Q: What does r²SCAN+rVV10 give for KNH2 (P21/m)?
A: The calculated band gap E<sub>g</sub> is 2.8 eV.

Task: estimate the an independent-particle absorption spectrum (r²SCAN+rVV10, shifted to HSE06's gap) result for triclinic ordered Sb<sub>2</sub>Se<sub>2.625</sub>S<sub>0.375</sub> (P-1) (gap: HSE06, wavelength: 589, thickness: 500).
Answer: calculated offset of the absorption edge above E<sub>g</sub> 0.13 eV, RI at 589 nm 5.14 and birefringence Δn at 589 nm 1.502

Task: estimate the r²SCAN result for monoclinic LiNb<sub>7</sub>O<sub>12</sub> (P2<sub>1</sub>/c).
Answer: net magnetic moment μ 0.0 μB per atom

Q: What does r²SCAN+rVV10 give for cubic RaSr<sub>3</sub>Ti<sub>4</sub>O<sub>12</sub> (Im-3m)?
A: The shear modulus G is 120 GPa and the modulus of elasticity is 297 GPa.

Q: What does r²SCAN give for orthorhombic ScRhZn (Pnma)?
A: The shear modulus G is 26 GPa and the modulus of elasticity is 73 GPa.

Task: estimate the r²SCAN result for rhombohedral SnAs<sub>3</sub> (R-3m).
Answer: shear modulus G 25 GPa and modulus of elasticity 62 GPa

Task: estimate the GGA-PBEsol result for NbNiGe (Pnma).
Answer: volume per atom 14 Å^3/atom

Task: estimate the r²SCAN result for the (1 0 1) surface plane of tetragonal SrMg<sub>4</sub>In<sub>8</sub> (I4/mmm).
Answer: surface energy γ 0.5 J m-2

Task: estimate the GGA-PBEsol result for the (01-15) surface plane of rhombohedral ThB<sub>2</sub>C (R-3m).
Answer: surface energy γ 2.1 J m-2

Q: What does GGA-PBEsol give for hexagonal Ti<sub>5</sub>Sn<sub>4</sub> (P6<sub>3</sub>/mcm)?
A: The B<sub>0</sub> is 116 GPa.

Q: What does r²SCAN give for the (0 1 0) surface plane of orthorhombic Ti<sub>8</sub>CN<sub>3</sub> (Cmmm)?
A: The r2SCAN E<sub>ads</sub>(NH<sub>3</sub>, molecular) is -1.19 eV.

Q: What does r²SCAN+rVV10 give for the (0001) surface plane of trigonal BiPt<sub>2</sub>Te<sub>3</sub> (P-3m1)?
A: The surface energy γ is 0.4 J m-2.

Q: What does r²SCAN give for Hf2Mn3Ir (P63/mmc)?
A: The E<sub>f</sub> is -0.5 eV atom⁻¹.

Q: What does r²SCAN give for the (0 1 0) surface plane of monoclinic Ba<sub>15</sub>CdO<sub>4</sub>F<sub>24</sub> (Cm)?
A: The surface energy γ is 0.4 J m-2.

Task: estimate the r²SCAN+U result for triclinic K<sub>4</sub>CoMo<sub>3</sub>O<sub>12</sub> (P-1).
Answer: B<sub>0</sub> 28 GPa

Task: estimate the r²SCAN+rVV10 result for the (311) surface of Lu2MgS4 (Fd-3m).
Answer: surface energy γ 1.0 J m-2

Task: estimate the an optimally tuned hybrid (PBE-based, with a spin-orbit correction) result for chalcopyrite-type ZnGeP<sub>2</sub>.
Answer: calculated E<sub>g</sub>^dir − E<sub>g</sub> (optimally tuned hybrid) 0.11 eV

Task: estimate the r²SCAN+rVV10 result for orthorhombic Mg<sub>2</sub>CdTeSe<sub>2</sub> (Imm2).
Answer: volumetric mass density 4.28 g cm⁻³, formation energy with respect to competing phases 64 meV/atom and cohesive energy (E<sub>coh</sub>) 3.23 eV atom⁻¹

Task: estimate the r²SCAN+rVV10 result for cubic La<sub>3</sub>SiCl<sub>3</sub> (I4<sub>1</sub>32).
Answer: net magnetic moment μ 0.0 μB per atom

Q: What does r²SCAN give for the (0001) surface plane of rhombohedral Y<sub>7</sub>In<sub>8</sub>AlTe<sub>16</sub> (R-3m)?
A: The surface energy γ is 0.2 J m-2.

Task: estimate the HSE result for cubic ZnBe<sub>3</sub>Se<sub>4</sub> (P-43m).
Answer: volume per atom 19 Å^3/atom

Q: What does r²SCAN give for the (01-12) surface plane of rhombohedral Sc<sub>2</sub>O<sub>3</sub> (R-3c)?
A: The surface energy γ is 1.4 J m-2.

Task: estimate the a hybrid's calculation of manganese's light (HSE06 ΔSCF on r²SCAN+U's structure, scaled to measurement) result for orthorhombic ZnBeO<sub>2</sub> (Pna2<sub>1</sub>).
Answer: photon energy of Mn(II) emission 2.214 eV

Q: What does r²SCAN give for TaMnIr2 (Fm-3m)?
A: The shear modulus G is 75 GPa and the modulus of elasticity is 205 GPa.